Relaxed structures from a DFT study of Mn on Si's site in Si (Fd-3m)

They can include metastable forms, forms that only their symmetry keeps from distorting, and reference structures, such as a clean host or a free molecule. Many lattices were held, and may come from another functional.

A supercell with the defect (1 Mn and 63 Si atoms, charge +1, net moment 2 μB), relaxed in r2SCAN:
64
Lattice="0 0 10.8796 0 -10.8796 0 10.8796 0 0" pbc="T T T"
Mn 0.676 -10.206 0.678
Si 6.12 -10.2 0.683
Si 3.408 -7.473 0.7
Si 8.832 -7.473 0.666
Si 0.68 -4.76 0.683
Si 6.12 -4.761 0.683
Si 3.408 -2.048 0.666
Si 8.831 -2.05 0.7
Si 4.767 -8.84 2.043
Si 2.04 -6.113 2.043
Si 7.477 -6.117 2.049
Si 4.763 -3.404 2.049
Si 10.2 -3.408 2.043
Si 7.473 -0.68 2.043
Si 10.16 -8.8 2.083
Si 2.081 -0.721 2.083
Si 3.408 -10.183 3.411
Si 8.832 -10.217 3.411
Si 0.697 -7.472 3.411
Si 6.121 -7.479 3.404
Si 3.401 -4.759 3.404
Si 8.839 -4.761 3.403
Si 0.663 -2.048 3.411
Si 6.119 -2.041 3.403
Si 2.04 -8.84 4.77
Si 7.477 -8.835 4.766
Si 4.761 -6.119 4.764
Si 10.194 -6.117 4.766
Si 2.046 -3.403 4.766
Si 7.479 -3.401 4.764
Si 4.763 -0.686 4.766
Si 10.2 -0.68 4.77
Si 0.68 -10.2 6.123
Si 6.12 -10.2 6.122
Si 3.401 -7.479 6.124
Si 8.839 -7.479 6.122
Si 0.68 -4.761 6.122
Si 6.12 -4.76 6.123
Si 3.401 -2.041 6.122
Si 8.839 -2.041 6.123
Si 4.763 -8.835 7.48
Si 10.2 -8.84 7.475
Si 2.046 -6.117 7.48
Si 7.479 -6.119 7.482
Si 4.761 -3.401 7.482
Si 10.194 -3.404 7.479
Si 2.04 -0.68 7.475
Si 7.476 -0.686 7.479
Si 3.408 -10.217 8.835
Si 8.831 -10.183 8.834
Si 0.663 -7.472 8.835
Si 6.119 -7.48 8.842
Si 3.401 -4.761 8.842
Si 8.839 -4.76 8.842
Si 0.697 -2.05 8.833
Si 6.12 -2.041 8.842
Si 2.08 -8.8 10.163
Si 7.473 -8.84 10.203
Si 4.763 -6.117 10.197
Si 10.2 -6.113 10.203
Si 2.04 -3.408 10.203
Si 7.476 -3.404 10.197
Si 4.767 -0.68 10.203
Si 10.155 -0.725 10.158

A supercell with the defect (1 Mn and 215 Si atoms, charge +1, net moment 2 μB), relaxed in r2SCAN:
216
Lattice="0 0 16.3194 0 -16.3194 0 16.3194 0 0" pbc="T T T"
Mn 0.697 -15.652 0.664
Si 6.125 -15.64 0.68
Si 11.554 -15.64 0.68
Si 3.411 -12.907 0.696
Si 8.84 -12.919 0.68
Si 14.275 -12.915 0.664
Si 0.68 -10.194 0.68
Si 6.124 -10.196 0.685
Si 11.559 -10.2 0.677
Si 3.401 -7.479 0.68
Si 8.841 -7.481 0.683
Si 14.278 -7.48 0.68
Si 0.68 -4.766 0.68
Si 6.123 -4.763 0.677
Si 11.556 -4.764 0.685
Si 14.267 -2.051 0.696
Si 3.406 -2.046 0.67
Si 8.839 -2.042 0.68
Si 4.77 -14.279 2.04
Si 10.197 -14.279 2.041
Si 7.482 -11.558 2.041
Si 12.917 -11.557 2.043
Si 2.04 -11.549 2.041
Si 4.76 -8.837 2.041
Si 10.201 -8.841 2.041
Si 15.639 -8.837 2.041
Si 2.04 -6.122 2.041
Si 7.48 -6.12 2.041
Si 12.918 -6.122 2.041
Si 4.766 -3.406 2.044
Si 10.197 -3.401 2.041
Si 15.639 -3.411 2.04
Si 7.482 -0.68 2.041
Si 12.909 -0.681 2.041
Si 15.612 -14.252 2.067
Si 2.078 -0.719 2.09
Si 14.275 -15.656 3.404
Si 3.411 -15.623 3.412
Si 8.84 -15.64 3.401
Si 0.696 -12.915 3.404
Si 6.124 -12.916 3.403
Si 11.56 -12.922 3.398
Si 3.403 -10.195 3.404
Si 8.842 -10.2 3.4
Si 14.282 -10.2 3.398
Si 0.68 -7.48 3.401
Si 6.121 -7.479 3.401
Si 11.559 -7.482 3.4
Si 3.399 -4.761 3.398
Si 8.839 -4.762 3.401
Si 14.276 -4.764 3.403
Si 0.663 -2.051 3.412
Si 6.121 -2.039 3.398
Si 11.555 -2.043 3.404
Si 2.04 -14.279 4.771
Si 7.482 -14.278 4.761
Si 12.917 -14.276 4.762
Si 4.76 -11.559 4.761
Si 10.201 -11.559 4.76
Si 15.637 -11.557 4.762
Si 2.039 -8.838 4.762
Si 7.481 -8.84 4.76
Si 12.919 -8.841 4.76
Si 4.761 -6.12 4.761
Si 10.2 -6.121 4.76
Si 15.638 -6.122 4.761
Si 2.046 -3.408 4.768
Si 7.48 -3.401 4.761
Si 12.919 -3.4 4.761
Si 4.768 -0.686 4.769
Si 10.198 -0.68 4.761
Si 15.638 -0.681 4.771
Si 0.68 -15.64 6.126
Si 6.124 -15.634 6.124
Si 11.559 -15.642 6.12
Si 3.403 -12.916 6.125
Si 8.842 -12.919 6.12
Si 14.282 -12.922 6.119
Si 0.683 -10.199 6.12
Si 6.121 -10.2 6.12
Si 11.56 -10.2 6.119
Si 3.4 -7.48 6.12
Si 8.84 -7.48 6.12
Si 14.279 -7.482 6.12
Si 0.675 -4.764 6.124
Si 6.119 -4.76 6.12
Si 11.559 -4.761 6.12
Si 3.399 -2.039 6.123
Si 8.84 -2.041 6.12
Si 14.276 -2.043 6.125
Si 4.76 -14.279 7.483
Si 10.201 -14.279 7.479
Si 15.639 -14.279 7.483
Si 2.039 -11.558 7.482
Si 7.481 -11.559 7.48
Si 12.919 -11.559 7.479
Si 4.761 -8.839 7.48
Si 10.2 -8.84 7.48
Si 15.639 -8.841 7.479
Si 2.043 -6.121 7.482
Si 7.48 -6.12 7.48
Si 12.919 -6.121 7.48
Si 4.761 -3.401 7.481
Si 10.199 -3.401 7.48
Si 15.638 -3.401 7.482
Si 2.04 -0.68 7.483
Si 7.481 -0.683 7.482
Si 12.918 -0.68 7.481
Si 3.401 -15.64 8.84
Si 8.841 -15.636 8.838
Si 14.278 -15.64 8.839
Si 0.68 -12.919 8.839
Si 6.121 -12.919 8.84
Si 11.559 -12.919 8.837
Si 3.4 -10.199 8.839
Si 8.84 -10.199 8.839
Si 14.279 -10.2 8.837
Si 0.677 -7.481 8.838
Si 6.12 -7.48 8.84
Si 11.559 -7.48 8.839
Si 3.4 -4.76 8.841
Si 8.839 -4.76 8.84
Si 14.279 -4.762 8.84
Si 0.68 -2.042 8.84
Si 6.12 -2.04 8.841
Si 11.559 -2.041 8.839
Si 2.04 -14.279 10.197
Si 7.48 -14.279 10.199
Si 12.918 -14.279 10.197
Si 4.761 -11.558 10.199
Si 10.2 -11.559 10.199
Si 15.638 -11.558 10.197
Si 2.043 -8.837 10.198
Si 7.48 -8.839 10.199
Si 12.919 -8.84 10.199
Si 4.761 -6.119 10.2
Si 10.199 -6.12 10.199
Si 15.639 -6.12 10.199
Si 2.04 -3.4 10.2
Si 7.479 -3.401 10.2
Si 12.918 -3.401 10.199
Si 4.76 -0.68 10.2
Si 10.197 -0.683 10.199
Si 15.638 -0.68 10.197
Si 0.68 -15.64 11.554
Si 6.123 -15.642 11.556
Si 11.556 -15.634 11.555
Si 3.399 -12.921 11.558
Si 8.839 -12.919 11.558
Si 14.276 -12.916 11.555
Si 0.675 -10.196 11.555
Si 6.119 -10.199 11.56
Si 11.559 -10.2 11.558
Si 3.4 -7.479 11.559
Si 8.839 -7.48 11.559
Si 14.279 -7.479 11.558
Si 0.683 -4.763 11.557
Si 6.12 -4.76 11.56
Si 11.559 -4.76 11.56
Si 3.402 -2.042 11.558
Si 8.839 -2.04 11.559
Si 14.281 -2.039 11.558
Si 4.766 -14.276 12.913
Si 10.197 -14.279 12.919
Si 15.639 -14.279 12.909
Si 2.046 -11.551 12.911
Si 7.48 -11.558 12.918
Si 12.919 -11.559 12.919
Si 4.761 -8.838 12.919
Si 10.199 -8.839 12.918
Si 15.638 -8.837 12.919
Si 2.04 -6.12 12.92
Si 7.479 -6.119 12.919
Si 12.918 -6.12 12.918
Si 4.759 -3.399 12.92
Si 10.198 -3.401 12.919
Si 15.635 -3.406 12.914
Si 2.038 -0.679 12.913
Si 7.48 -0.68 12.92
Si 12.911 -0.686 12.911
Si 3.406 -15.649 14.273
Si 8.839 -15.64 14.278
Si 14.267 -15.623 14.268
Si 0.663 -12.907 14.268
Si 6.121 -12.921 14.28
Si 11.555 -12.916 14.276
Si 3.399 -10.197 14.281
Si 8.84 -10.199 14.279
Si 14.276 -10.195 14.276
Si 0.68 -7.479 14.278
Si 6.12 -7.479 14.279
Si 11.559 -7.48 14.279
Si 3.402 -4.762 14.278
Si 8.839 -4.76 14.279
Si 14.281 -4.761 14.28
Si 0.69 -2.046 14.273
Si 6.122 -2.042 14.278
Si 11.557 -2.039 14.28
Si 7.482 -14.279 15.639
Si 12.909 -14.279 15.639
Si 2.08 -14.228 15.6
Si 4.768 -11.551 15.634
Si 10.198 -11.558 15.64
Si 15.638 -11.549 15.639
Si 2.04 -8.836 15.64
Si 7.481 -8.837 15.637
Si 12.918 -8.838 15.64
Si 4.76 -6.12 15.64
Si 10.197 -6.121 15.637
Si 15.638 -6.122 15.639
Si 2.038 -3.406 15.641
Si 7.48 -3.4 15.64
Si 12.911 -3.408 15.634
Si 4.766 -0.678 15.641
Si 10.196 -0.68 15.639
Si 15.59 -0.718 15.602

A supercell with the defect (1 Mn and 63 Si atoms, charge +1, net moment 2 μB), relaxed in HSE06 with r2SCAN's correction to the forces for the k-mesh:
64
Lattice="0 0 10.8634 0 -10.8634 0 10.8634 0 0" pbc="T T T"
Mn 0.656 -10.172 0.692
Si 6.111 -10.186 0.678
Si 3.409 -7.459 0.693
Si 8.806 -7.448 0.657
Si 0.681 -4.753 0.678
Si 6.11 -4.753 0.676
Si 3.413 -2.055 0.657
Si 8.815 -2.052 0.693
Si 4.759 -8.826 2.037
Si 2.037 -6.101 2.035
Si 7.458 -6.1 2.045
Si 4.759 -3.4 2.042
Si 10.185 -3.401 2.037
Si 7.459 -0.679 2.035
Si 10.085 -8.727 2.137
Si 2.107 -0.749 2.099
Si 3.409 -10.17 3.405
Si 8.806 -10.207 3.415
Si 6.111 -7.469 3.394
Si 0.702 -7.448 3.415
Si 3.398 -4.754 3.393
Si 8.827 -4.753 3.394
Si 0.665 -2.051 3.405
Si 6.112 -2.04 3.393
Si 2.037 -8.828 4.762
Si 7.458 -8.818 4.764
Si 4.752 -6.108 4.755
Si 10.176 -6.1 4.763
Si 2.042 -3.4 4.758
Si 7.467 -3.394 4.755
Si 4.758 -0.684 4.757
Si 10.186 -0.679 4.762
Si 0.681 -10.186 6.11
Si 6.11 -10.188 6.11
Si 3.398 -7.47 6.11
Si 8.827 -7.469 6.11
Si 0.682 -4.753 6.11
Si 6.113 -4.754 6.109
Si 3.398 -2.04 6.107
Si 8.829 -2.04 6.109
Si 4.759 -8.821 7.463
Si 10.184 -8.826 7.462
Si 2.042 -6.106 7.463
Si 7.467 -6.109 7.469
Si 4.753 -3.395 7.468
Si 10.179 -3.401 7.462
Si 2.038 -0.679 7.459
Si 7.463 -0.684 7.462
Si 3.413 -10.207 8.809
Si 8.815 -10.17 8.811
Si 0.665 -7.459 8.813
Si 6.112 -7.471 8.824
Si 3.398 -4.757 8.823
Si 8.829 -4.754 8.824
Si 0.702 -2.056 8.807
Si 6.115 -2.04 8.823
Si 2.108 -8.765 10.114
Si 10.118 -0.754 10.109
Si 7.459 -8.828 10.185
Si 4.758 -6.106 10.179
Si 10.186 -6.101 10.185
Si 2.038 -3.405 10.184
Si 7.463 -3.401 10.179
Si 4.763 -0.679 10.184

A supercell with the defect (1 Mn and 63 Si atoms, charge +1, net moment 2 μB), relaxed in PBEsol with r2SCAN's correction to the forces for the k-mesh:
64
Lattice="0 0 10.8716 0 -10.8716 0 10.8716 0 0" pbc="T T T"
Mn 0.707 -10.228 0.643
Si 6.117 -10.193 0.679
Si 3.403 -7.468 0.701
Si 8.843 -7.484 0.667
Si 0.681 -4.758 0.679
Si 6.117 -4.759 0.682
Si 3.397 -2.037 0.667
Si 8.826 -2.045 0.701
Si 10.224 -8.865 2.007
Si 4.764 -8.832 2.039
Si 2.035 -6.107 2.042
Si 7.479 -6.12 2.043
Si 4.754 -3.395 2.048
Si 10.192 -3.405 2.039
Si 7.466 -0.676 2.042
Si 2.044 -0.684 2.064
Si 3.403 -10.171 3.404
Si 8.843 -10.205 3.388
Si 0.693 -7.484 3.387
Si 6.118 -7.473 3.398
Si 3.397 -4.755 3.4
Si 8.833 -4.759 3.398
Si 0.659 -2.044 3.403
Si 6.114 -2.038 3.4
Si 2.035 -8.829 4.764
Si 7.479 -8.829 4.751
Si 4.757 -6.113 4.759
Si 10.188 -6.121 4.751
Si 2.042 -3.396 4.761
Si 7.472 -3.398 4.758
Si 4.755 -0.683 4.761
Si 10.189 -0.676 4.764
Si 0.68 -10.193 6.114
Si 6.117 -10.19 6.113
Si 3.397 -7.471 6.116
Si 8.833 -7.474 6.113
Si 0.677 -4.759 6.113
Si 6.115 -4.756 6.116
Si 3.397 -2.038 6.118
Si 8.831 -2.038 6.116
Si 4.755 -8.824 7.476
Si 10.192 -8.832 7.466
Si 2.042 -6.111 7.476
Si 7.472 -6.113 7.474
Si 4.756 -3.396 7.475
Si 10.183 -3.396 7.475
Si 2.035 -0.675 7.472
Si 7.469 -0.683 7.475
Si 3.397 -10.205 8.834
Si 8.826 -10.171 8.826
Si 0.659 -7.468 8.828
Si 6.114 -7.471 8.834
Si 3.397 -4.754 8.834
Si 8.831 -4.756 8.834
Si 0.693 -2.039 8.833
Si 6.113 -2.038 8.834
Si 2.044 -8.808 10.187
Si 7.466 -8.829 10.195
Si 4.755 -6.111 10.188
Si 10.189 -6.108 10.195
Si 2.035 -3.4 10.196
Si 7.469 -3.397 10.188
Si 4.759 -0.675 10.196
Si 10.162 -0.689 10.182
